DFT results

C14H14N4O6 [P-1, no. 2] (under uniaxial strain of -2.4% in the [010] direction) was studied in PET-OMat-S+D3(BJ) (machine-learned potential), where its atomic volume equals 8.8 Å³/atom. Measurements on unstrained C14H14N4O6 (P-1) find a volume of 9.12 Å³/atom (100 K, diffraction).
Within EAM (force field), Pt7Pd2 [P-62m] is found to have a lowest Γ-point phonon frequency excluding acoustic modes (imaginary reported as negative) of 41.49 cm^-1.
C10H4Cl2N4Te4 [P21/c, no. 14] was studied in r2SCAN+D3(BJ), where its electron effective mass equals 0.55 m0.
Cr2OSeBr2 [Pmmn, no. 59] (under 1 GPa pressure) was studied in GW (G₀W₀@r2SCAN), where its calculated band gap equals 1.35 eV.
LaScPtFeZn4 [Amm2] was studied in PET-OMat-S (machine-learned potential), where its lowest Γ-point phonon frequency excluding acoustic modes (imaginary reported as negative) equals 63.97 cm^-1.
TiTa2SiC4 [P3m1, no. 156] (+2% equibiaxial strain in (10-10)) was studied in N12, where its DOS within ~0.2 eV of EF equals 0.499 states/eV per atom, its strain-induced change in total energy equals 9.090 meV/atom and its average of the two in-plane principal stresses (tension taken as positive) equals 5.952 GPa.
BeAs2 [C2/c] (at 4 GPa) was studied in PBEsol, where its atomic volume equals 17.9 Å³/atom.
Within PBEsol, KNa4Br5 [Immm] is found to have an electron effective mass of 0.32 m0.
In3Ti2Sc [Cmmm, no. 65] was studied in PET-MAD-S 1.6 (machine-learned potential), where its bulk modulus equals 78 GPa.
BaTiPb2O6 [F-43m] was studied in revPBE0, where its calculated lowest direct bandgap equals 3.985 eV.
Within PBEsol+DMFT, VSn2TiSe3S5 [Pm, no. 6] is found to have a maximum PM-phase persistent d-shell moment of 1.195 Bohr magnetons, a highest instantaneous on-site magnetic moment of the d electrons of 1.999 Bohr magnetons and a m*/m_band of 1.992.
Ga2Au2Pd3 [C2/m, no. 12] (under uniaxial strain of -1% in the [001] direction) was studied in HSE12s (remark: doubtful: the cells may differ in a second way, such as a distortion that only some of them made, so their differences needn't come from the stated change), where its DOS within ~0.2 eV of EF equals 0.265 states/eV per atom, its strain-induced change in total energy equals -1.833 meV/atom and its uniaxial tensile stress (negative in compression) equals 0.392 GPa.
Ni2W [I4/mmm, no. 139] was studied in PET-OMat-S (machine-learned potential), where its atomic volume equals 12.5 Å³/atom.
Ag3In2 [Fddd] was studied in LAK, where its DOS within ~0.2 eV of EF equals 0.297 states/eV per atom.
Within LDA+SOC, Ga4Ta2Sc [I4/mmm, no. 139] (+1.5% equibiaxial strain in (001)) is found to have an atomic volume of 16.7 Å³/atom.
Si5Ge6C [Pm] was studied in HSE06, where its atomic volume equals 19.6 Å³/atom.
Ti4TaC5 [I4/m] (on the lattice of Zr4TaC5) was studied in r2SCAN, where its nearest-neighbor distance averaged over all atoms equals 2.304 angstrom and its ⟨d⟩ from the Ti site to its 6 NNs equals 2.330 angstrom.
Al2Cd3Se6 [R3, no. 146] (constrained to the Zn3Al2Se6 lattice) was studied in evGW@r2SCAN, where its calculated band gap equals 3.01 eV.
In4Sn3PbTe4 [Pm] (on the lattice of In4PbGe3Te4) was studied in HSE06+D3(BJ), where its calculated band gap equals 0.20 eV.
NiCo8 [I4/mmm, no. 139] was studied in EAM (force field), where its elastic constant C44 equals 102.1 GPa, its Poisson's ratio νH in the Hill approximation equals 0.340, its isotropic aggregate VP equals 5.459 km s⁻¹, its shear sound speed (polycrystalline) equals 2.686 km s⁻¹ and its Debye characteristic temperature from elastic data equals 402.1 K.
Within rev-vdW-DF2, C2HgN2 [I-42d, no. 122] (remark: doubtful: it relaxed to a cell whose proportions differ from the given one's by over 8%) is found to have an electron effective mass of 1.04 m0.
Within r2SCAN, SnInNiPd [P4mm, no. 99] (under uniaxial strain of -1.2% in the [001] direction) is found to have a strain averaged over the two transverse directions of 0.486 %.
Ru2LaBaO6 [P4/mmm, no. 123] was studied in PBEsol (remark: doubtful), where its atomic volume equals 12.3 Å³/atom.
CeAg2N2 [P-3m1, no. 164] (-1.2% equibiaxial strain in (0001)) was studied in PBEsol, where its atomic volume equals 14.5 Å³/atom.
Within PBEsol, V2Fe2O7 [C2/c, no. 15] is found to have a DOS within ~0.4 eV of EF of 0.460 states/eV per atom, a spin polarization P close to the Fermi level of -97.71 % and a largest local magnetic moment (spin contribution) of 3.323 Bohr magnetons.
Ge2TeS3 [C2, no. 5] (under uniaxial strain of -1% in the [010] direction) was studied in PET-OMat-S+D3(BJ) (machine-learned potential), where its strain-induced change in total energy equals 0.179 meV/atom and its uniaxial tensile stress (negative in compression) equals -0.220 GPa.
MAX-phase InZr2N was studied in AM05, where its DOS within ~0.2 eV of EF equals 0.398 states/eV per atom.
TaW2AlC2 [P63/mmc] was studied in PET-OMat-S (machine-learned potential), where its lowest Γ-point phonon frequency excluding acoustic modes (imaginary reported as negative) equals 40.73 cm^-1.
AuNi3Nb8 [C2/m, no. 12] was studied in r2SCAN, where its DOS within ~0.4 eV of EF equals 0.760 states/eV per atom, its arithmetic mean of the Voigt and Reuss shear moduli equals 70.45 GPa, its VRH Young's modulus equals 188.1 GPa, its Poisson's ratio νH in the Hill approximation equals 0.335, its isotropic aggregate VP equals 5.412 km s⁻¹ and its shear sound speed (polycrystalline) equals 2.698 km s⁻¹.
Within PET-OMat-S (machine-learned potential), CuMn4C2As [P-6m2, no. 187] is found to have a lowest Γ-point phonon frequency excluding acoustic modes (imaginary reported as negative) of 57.98 cm^-1.
Cu2SrO2 [I41/amd, no. 141] was studied in GW (G₀W₀@r2SCAN), where its calculated lowest direct bandgap equals 2.522 eV. Experiment gives it a band gap of 3.2 eV (p-type).
KMgCl3 [R-3, no. 148] was studied in vdW-DF-cx (remark: doubtful: it includes the strain energy of another functional's geometry), where its formation energy from the elements equals -2.19 eV atom⁻¹.